* rhombohedral Ca$_{2}$SeTe(11$\bar{2}$0) slab (space group R3m), 4.7 Å thick film: HSE06@PBE theoretical smallest direct gap 3.398 eV
* trigonal GaInN$_{2}$(11$\bar{2}$0) slab (space group P3m1), 10.1 Å thick film: PBE+D4 theoretical smallest direct gap 0.799 eV [experiment: In0.5Ga0.5N (alloy, wurtzite, P63mc): band gap 1.75 eV (film, 295 K, optical absorption)]